Calculated properties

Q: What does PET-OMAD-S (machine-learned potential) give for Zr3NiO (Cmcm) ((010) plane strained biaxially by +1.5%)?
A: The min. optical phonon freq. at Γ (imag. as negative) is 96.44 1/cm.

Task: estimate the MVS result for Zr2FeAl3 (R-3m).
Answer: electronic DOS in a window of about ±0.4 eV centered on the Fermi energy 0.689 states/eV per atom, spin polarization P close to the Fermi level 0.25 % and largest on-site spin moment 2.743 Bohr magnetons

Task: estimate the DFT (PBEsol) result for Fr2WOCl5 (I4mm) (under 2 GPa).
Answer: electronic DOS in a window of about ±0.2 eV centered on the Fermi energy 0.408 states/eV per atom

Q: What does DFT (PBEsol) give for AgGaSTe (I2_12_12_1)?
A: The me* is 0.08 mₑ.

Q: What does DFT (PBEsol) give for Hg3STe2 (P6_3mc)?
A: The min. optical phonon freq. at Γ (imag. as negative) is 13.40 1/cm.

Task: estimate the DFT-LDA result for Zr2AuAg (P4/mmm).
Answer: E_f -0.34 eV per atom

Task: estimate the WC result for Rb3TaTeSePo2 (Cm).
Answer: me* 0.90 mₑ

Task: estimate the DFT (PBEsol) result for ordered Cs0.5K0.5AsO2 (C2) (remark: without LO-TO splitting).
Answer: ω_max(Γ) 679 1/cm

Task: estimate the HSE06 hybrid DFT result for Sc2AlN3 (Immm) (uniaxial strain ε = +1.2% along [010]).
Answer: a-axis length 3.058 Å, unit-cell parameter b 4.486 Å, lattice constant c 9.159 Å, calculated density 4.200 g/cc, ⟨dNN⟩ 2.122 Å and minimum first-shell coordination distance d_min of Al 2.087 Å

Task: estimate the DFT-LDA result for YNi2B2 (C2/c) (remark: doubtful: it includes the strain energy of another functional's geometry).
Answer: E_f -0.61 eV per atom

Task: estimate the optB88-vdW result for TiNbTa4C6 (C2/m).
Answer: calculated bandgap energy 0.00 eV

Q: What does HSE06 hybrid DFT give for RbAuH2I4 (I222) (lattice parameters set to RbAgH2I4 values) (remark: without LO-TO splitting)?
A: The ω_max(Γ) is 660 1/cm.

Task: estimate the PET-OMat-S+D3(BJ) (machine-learned potential) result for In2GaSe3 (C2/m).
Answer: E_f -0.49 eV per atom

Q: What does r2SCAN meta-GGA give for Ga4BAs5 (R3m) (-0.5% uniaxial strain along [11-20])?
A: The lattice constant c is 47.90 Å, the calculated density is 5.279 g/cc, the ⟨dNN⟩ is 2.331 Å, the minimum first-shell coordination distance d_min of Ga is 2.407 Å, the maximum distance from Ga to its first-shell neighbors is 2.450 Å and the avg. transverse strain εT is 0.111 %.

Q: What does r2SCAN meta-GGA give for CaSnO3 (calcium tin oxide) (Cmcm) (uniaxial strain ε = -2% along [100])?
A: The static dielectric constant ε0 is 12.2.
Measurements on unstrained CaSnO3 (perovskite, Pnma) find a static permittivity of 14 (ceramic, 293 K, at 1 MHz).

Task: estimate the PET-MAD-S 1.6 (machine-learned potential) result for WMo2Pt (Ama2).
Answer: bulk modulus 246 GPa

Q: What does DFT-LDA give for PbGe4SSe4 (R3m) (remark: doubtful: the gap is so narrow that the bands may be inverted)?
A: The harmonic mean of the directional hole effective masses is 0.191 mₑ.

Task: estimate the HSE06 hybrid DFT result for Ni2CuTi (I4/mmm).
Answer: electronic DOS in a window of about ±0.2 eV centered on the Fermi energy 0.336 states/eV per atom and Fermi-surface average of vF 5.301 10⁵ m/s

Task: estimate the PET-OMAD-S (machine-learned potential) result for ScBiO3 (Cc) ((001) plane strained biaxially by -1.5%).
Answer: cell volume per atom 13.2 A^3/atom
In experiments on unstrained ScBiO3 (C2), the volume is 13.73 Å³/atom (diffraction).

Q: What does DFT (PBEsol) give for ordered Sn0.5Ge0.5O2 (I-4m2) ((001) plane strained biaxially by -1%) (remark: without LO-TO splitting)?
A: The ω_max(Γ) is 805 1/cm.

Q: What does HSE06+D3(BJ) give for ZnSiN2 (zinc silicon nitride) (R3m) (under 15 GPa)?
A: The calculated bandgap energy is 2.12 eV.

Q: What does r2SCAN meta-GGA give for ordered In0.25Al0.75As0.25Sb0.75 (Amm2)?
A: The me* is 0.09 mₑ.

Q: What does r2SCAN+rVV10 give for ordered TlOCl0.5I0.25Br0.25 (Fmm2) (remark: doubtful: it includes the strain energy of another functional's geometry)?
A: The ΔE_mix vs. Pmm2 Tl2O2ClBr and Pmm2 Tl2O2ClI is -3.461 meV per atom.

Q: What does LDA+SOC give for TiNbSe4 (P-3m1)?
A: The electronic DOS in a window of about ±0.2 eV centered on the Fermi energy is 0.534 states/eV per atom.